Simulation summary

Experiment gives TaON (P21/c) a volume of 10.76 Å³/atom (diffraction). r²SCAN gives cubic tantalum oxynitride (TaON) (P2₁3) a V/N of 10 Å³ per atom.

r²SCAN gives hexagonal Cs₂KMg₃P₃ (P6̄2m) a heat of formation of -0.6 eV per atom.

r²SCAN gives monoclinic RuPSe (P2₁/c) a heat of formation of -0.7 eV per atom.

r²SCAN+rVV10 gives hexagonal Ba₃Al₂C₁₂ (P6̄m2) a crystal density of 3.97 g/cm³, a formation energy ΔEcp relative to the most competing phases of 5 meV per atom, a cohesive energy Ec of 6.46 eV per atom and a density of states at the Fermi energy of 0.27 per eV per atom.

r²SCAN+U gives Cs3Ni2AsO2(AsO4)2 (P1) a computed lowest direct bandgap of 3.78 eV.

r²SCAN gives cubic MnCo₂Zn (Fm3̄m) a modulus of rigidity of 83 GPa and an E of 210 GPa.

r²SCAN gives ZrCr4As2 (P42/mnm) a V/N of 16 Å³ per atom.

the learned potential PET-OMATPES, at its own relaxed structure and not DFT's predicts that monoclinic Lu₁₁Mg₂Ni₆ (Cm) has a MLIP-relaxed volume of 21.87 Å³ per atom, a MLIP formation energy (MLIP-relaxed structures) of -0.300 eV per atom and a MLIP energy above competing phases (MLIP-relaxed structures) of 47 meV per atom.

PBE gives trigonal CsSrLuCl₆ (P312) a crystal density of 2.88 g/cm³, a formation energy ΔEcp relative to the most competing phases of -3 meV per atom and a cohesive energy Ec of 4.03 eV per atom.

PBEsol, Reuss's bound at 300 K predicts that monoclinic V₄O₇(OH) (Pm) has a bulk modulus in the Reuss approximation at 300 K calculated with the PBEsol functional of 187 GPa.

Experimentally, BiCuSCl2 (Cmcm) has an optical gap of 1.25 eV (at an unstated temperature, by diffuse reflectance, on a polycrystalline sample). HSEsol predicts that BiCuSCl2 (Cmcm) has a computed lowest direct bandgap of 1.69 eV, a crystal density of 5.88 g/cm³ and a formation energy ΔEcp relative to the most competing phases of 3 meV per atom.

PBE gives tetragonal CeIr₄B₄ (P4₂/n) a V/N of 13 Å³ per atom.

As measured, Ni3S4 (Fd-3m) has a volume of 16.05 Å³/atom (diffraction). PBE gives Ni3S4 (Fd-3m) a V/N of 15 Å³ per atom.

r²SCAN+U predicts that rhombohedral NbVF₇ (R3) has a magnetic moment of 0.3 μB/atom.

In the lab, NaBO2 (R-3c) shows a formation enthalpy of -977 kJ/mol (298 K). HSE06 gives orthorhombic sodium metaborate (NaBO₂) (Cmc2₁) a heat of formation of -2.3 eV per atom.

r²SCAN+rVV10 predicts that tetragonal Tl₂Cu₃FeSe₄ (P4₂/mcm) has a site magnetic moment (max.) of 3.40 Bohr magnetons, a magnetic polarization J of 0.00 T and an energy by which FM order is favored over the best competing order of -66 meV per magnetic atom.

r²SCAN predicts that orthorhombic K₃SrFeO₃ (Cmcm) has a V/N of 21 Å³ per atom.

PBE gives orthorhombic LuAP (LuAlO₃) (Cmcm) a magnetic moment of 0.0 μB/atom.

PBE gives hexagonal TiCoGa (P6̄2m) a V/N of 14 Å³ per atom.

r²SCAN gives monoclinic Na₃Ag₂Cu(CN)₆ (C2/m) a crystal density of 2.76 g/cm³ and a cohesive energy Ec of 4.88 eV per atom.

r²SCAN+U predicts that tapiolite-(Mn) (manganese tantalate) has a site magnetic moment (max.) of 4.20 Bohr magnetons, a magnetic polarization J of 0.00 T and an energy by which FM order is favored over the best competing order of -5 meV per magnetic atom.

r²SCAN+U predicts that Sr2NiWO6 (I4/m) has a magnetic moment of 0.0 μB/atom.

r²SCAN+D3 predicts that monoclinic diiodine hexaoxide (IO₃) (C2/m) has a magnetic moment of 0.0 μB/atom.

HSE06 gives monoclinic Na₅InS₄ (P2₁) a computed band gap of 3.0 eV.